DFT results

With SevenNet-l3i5 (machine-learned potential), we obtain for Ag2Nb2O3Se3 (R3) a heat of formation of -1.07 eV atom⁻¹.
Calculations on TaPb2ScO6 (Amm2, #38) with PBE (remark: doubtful: it includes the strain energy of another functional's geometry) yield a heat of formation of -2.39 eV atom⁻¹.
With MACE-MPA-0 (machine-learned potential), we obtain for Ru4PtCu4Al3 (Cm) (+1% biaxial strain in the (001) plane) an elastic strain energy of 1.960 meV/atom and an average in-plane stress (tensile positive) of 1.962 GPa.
Calculations on powellite (calcium molybdate) ((001) plane strained biaxially by -1%) with PBEsol yield a mean atomic volume of 12.6 Å3/atom. In the lab, unstrained CaMoO4 (I41/a) shows a volume of 12.98 Å³/atom (diffraction).
Calculations on PbSiGe6 (Amm2, #38) (uniaxial strain ε = +1.6% along [010]) with PBEsol+D3 (remark: doubtful: the k-mesh, or the interpolation on it, may be too coarse) yield a mean density of states in a window of roughly ±0.2 eV centred on E_F of 0.077 states/eV per atom.
With PBE, we obtain for TiCsICl2 (P4/mmm, #123) (uniaxial strain ε = -2.25% along [100]) a computed bandgap of 0.00 eV.
Calculations on ordered HgSe0.4Te0.6 (I-4m2, #119) with Stillinger-Weber (force field) yield a polycrystalline shear modulus in the Voigt-Reuss-Hill approximation of 15.75 GPa, an isotropic Young's modulus in the Voigt–Reuss–Hill (VRH) scheme of 42.37 GPa, an elastic stiffness coefficient c11 of 68.43 GPa, an elastic stiffness coefficient c12 of 30.60 GPa, an elastic stiffness coefficient c13 of 37.93 GPa and an elastic stiffness coefficient c33 of 61.31 GPa.
With PBE, we obtain for ordered Mg0.25Zn0.75O (Cm, #8) ((001) plane strained biaxially by +4.5%) a mean atomic volume of 12.8 Å3/atom.
With HSE03, we obtain for cubic lead zirconium oxide a computed bandgap of 3.30 eV.
With PBE, we obtain for In2GeSiO7 (Cm, #8) ((100) plane strained biaxially by -1.5%) a computed smallest direct gap of 2.348 eV.
With GW (G₀W₀@PBE), we obtain for Al2GaP3 (P3m1, #156) (constrained to the GaAl2As3 lattice) a computed smallest direct gap of 2.174 eV.
With r²SCAN, we obtain for ordered Sn0.125Si0.375Ge0.5 (P-43m, #215) a lowest zone-center optical phonon frequency (negative if imaginary) of 78.97 1/cm.
Calculations on rock-salt CoO (Fm-3m) with PET-OMat-S (machine-learned potential) (remark: not the ground state) yield a bulk modulus of 163 GPa. Measurements on it find a bulk modulus of 190.5 GPa (isothermal, XRD compression).
Calculations on Co2PBr (P3m1, #156) with rev-vdW-DF2 yield a mean Fermi speed of 2.493 10⁵ m/s and a highest spin moment of any atom of 1.456 Bohr magnetons.
Calculations on ordered In0.5Al0.5N (P3m1, #156) with CHGNet 0.3.0+D3(BJ) (machine-learned potential) yield a mean atomic volume of 13.0 Å3/atom.
With HSEsol, we obtain for europium(II) hydride (Fm-3m, #225) a highest spin moment of any atom of 6.661 Bohr magnetons.